Computed values

formula  symmetry  case  functional  remark  result  expt.
ScGaAl2N4  P3m1  +1% uniaxial strain along [0001], other dimensions held  r²SCAN  -  calculated smallest direct gap 3.512 eV  -
ordered Cd₀.₅Hg₀.₅O  #122  -  B1WC  -  volume 17 Å³/atom  Cd0.5Hg0.5O (C2/m): volume 15.04 Å³/atom (diffraction)
Pb₅ZnS₃Se₃  #146  -  TASK  -  hole mass (harmonic mean over directions) 0.709 m_e  -
LuCuO₂ (lutetium copper oxide)  #166  -  N12  -  mean electron mass 0.68 m_e  -
MnRh₂Si (manganese rhodium silicide)  #225  -  PBEsol+DMFT  -  largest lasting moment of a d shell in the paramagnet 3.850 μB; largest instantaneous moment of a d shell 3.961 μB  -
Sr-Au-Zn-Ga compound SrAu₂ZnGa  #119  -  PET-OMat-S (machine-learned potential)  -  bulk modulus 61 GPa  -
La₄Sb₂S₃  #164  -  HSE06+D3(BJ)  -  bulk modulus 44 GPa  -
A15 V3Pd  Pm-3n  -  PBEsol  -  volume 13 Å³/atom  volume 14.07 Å³/atom (diffraction)
ordered Hf₀.₅Zr₀.₅O₂  #119  biaxially strained by +1.5% in the (001) plane  LDA  -  calculated band gap 3.8 eV  -
ScSbSe  #129  -  SevenNet-0 (machine-learned potential)  -  volume 25 Å³/atom  -
Fe-Ir compound FeIr₃  #166  -  PBEsol  doubtful: two programs disagree under PBEsol  net moment 0.2 μB/atom  -
HfPt₂O₆ (hafnium platinum oxide)  #162  -  PBEsol  -  lowest optical phonon at the zone centre (negative if imaginary) 154.9 cm⁻¹; mean electronic relative permittivity 8.055; mean lattice thermal conductivity at 300 K 30.15 W/(m K); lattice thermal conductivity across the c axis at 300 K 34.12 W/(m K); lattice thermal conductivity along the c axis at 300 K 22.21 W/(m K); mean lattice thermal conductivity at 300 K with a single isotope of each element 30.45 W/(m K)  -
fluorite-type BaBr₂  #225  -  rVV10  -  highest zone-centre vibration of the computed cell 121.0 cm⁻¹  -
Mn-Pd compound MnPd₂  #12  -  HSE06  not the ground state  energy of formation -0.6 eV/atom  -
Ti-W-Co-Cu compound TiWCoCu  #47  -1% axial strain in the [001] direction  HISS  -  lowest optical phonon at the zone centre (negative if imaginary) 125.7 cm⁻¹  -
Sc4Se3STe2  C2  -  PBEsol  -  bulk modulus 47 GPa  -
MgCd₆Se₆Te  #160  -  TASK  -  hole mass (harmonic mean over directions) 0.569 m_e  -
Ni₂Si₃ (nickel silicide)  #194  -  r²SCAN  -  lattice constant a 3.654 Å; lattice constant c 11.07 Å; density 5.230 g/cm³; mean distance to the nearest neighbour 2.309 Å  -
KZrF₅ (potassium zirconium fluoride)  #71  biaxially strained by -1.5% in the (001) plane  SG4  -  energy relative to the unstrained cell 3.979 meV/atom; mean in-plane stress, positive in tension -1.650 GPa  -
SrPtSeO₆  #149  -  PBEsol  -  elastic Debye temperature 395.7 K  -
PtSi₄C₄Sn  #156  -  r²SCAN  without LO-TO splitting  top optical phonon 916 cm-1  -
CaPtN  P42/mmc  +3% biaxial strain in the (110) plane  mTASK  -  density of states within about 0.2 eV of the Fermi level 0.254 states/eV per atom  -
TaB2  Pmmn  -  PBEsol  -  phonon-limited resistivity at 300 K 31 μΩ cm  TaB2 (P6/mmm): resistivity 14 μΩ cm
Be₆S₅O  #157  -  HSE06+BSE  -  refractive index at 589 nm with excitons 2.434  -